Ge3SnS2Se2 in Pmm2 by r2SCAN -> computed band-gap energy 0.0 eV
InPd₂ in #12 by r2SCAN -> K0 147 GPa
C₂FeY₂ in #12, +3% biaxial strain in the (001) plane, other dimensions held by PBEsol+DMFT -> largest persistent d-electron local moment in the paramagnet 0.670 μB, highest instantaneous on-site magnetic moment of the d electrons 1.847 μB, effective mass enhancement 1.752
AgGe₂Hf in #129 by BEEF-vdW -> average volume per atom 18 Å^3/atom
Ag₂GeS₃ in #36, +1.6% biaxial strain in the (100) plane by GW (G₀W₀@r2SCAN) -> computed band-gap energy 1.5 eV; vs observed: unstrained Ag2GeS3 (Cmc21): band gap 1.98 eV (optical absorption edge)
Li₆O₆U in #166, +1% uniaxial strain along [1-100] by DD-RSH-CAM -> computed lowest direct bandgap 6.567 eV
ZnTe in R3m by r2SCAN+D4 -> average volume per atom 28 Å^3/atom; vs observed: ZnTe (F-43m): volume 28.08 Å³/atom (diffraction)
NaCa3Ta4N8 in R-3m, +1.5% uniaxial strain along [11-20] by PBEsol -> average volume per atom 12 Å^3/atom
Cu₃Mg₂O₆Zn in #6 by rev-vdW-DF2 (remark: doubtful: a missing or small moment may come from starting with too little spin, or none) -> computed band-gap energy 0.0 eV
Cu₃S₄Sb in #38, Imm2 order by r2SCAN (remark: doubtful: a label or description may not fit the structure that was computed) -> formation energy -0.3 eV atom⁻¹; vs observed: Cu3S4Sb (I-42m): formation enthalpy -200 kJ/mol (298 K, EMF)
C₃Si₂Sn₇ in #156, at 2 GPa by r2SCAN -> unit-cell edge length a 3.281 Å, c-axis length 26.59 Å, mass per unit volume 6.185 g/cm³, average nearest-neighbor distance ⟨dNN⟩ 2.341 Å, d_min(Sn–first shell) 2.092 Å, maximum first-shell bond length around tin 3.703 Å
cubic BaNbO₃, at 12 GPa by optB88-vdW -> density of states N(E) averaged over approximately EF ± 0.2 eV 0.237 states/eV per atom
CsBrF6 in R-3m, -1.5% uniaxial strain along [0001] by HSE06 -> unit-cell edge length a 5.887 Å, c-axis length 15.81 Å, mass per unit volume 3.432 g/cm³, average nearest-neighbor distance ⟨dNN⟩ 2.047 Å, d_min(Cs–first shell) 3.335 Å, maximum first-shell bond length around cesium 3.335 Å
In₅Ti₃ in #65 by r2SCAN -> mass per unit volume 7.481 g/cm³, average nearest-neighbor distance ⟨dNN⟩ 2.964 Å, unit-cell edge length a 8.538 Å, lattice parameter b 8.904 Å, c-axis length 4.191 Å, average of the 12 shortest interatomic distances from the Ti site 3.035 Å
Cd3Be2STe4 in Cm, +3% shear strain between [010] and [100] by HISS -> computed lowest direct bandgap 2.327 eV, orientationally averaged effective hole mass (harmonic average) 0.336 m_0
Al₃Fe₃Si in #166 by PBEsol -> K0 178 GPa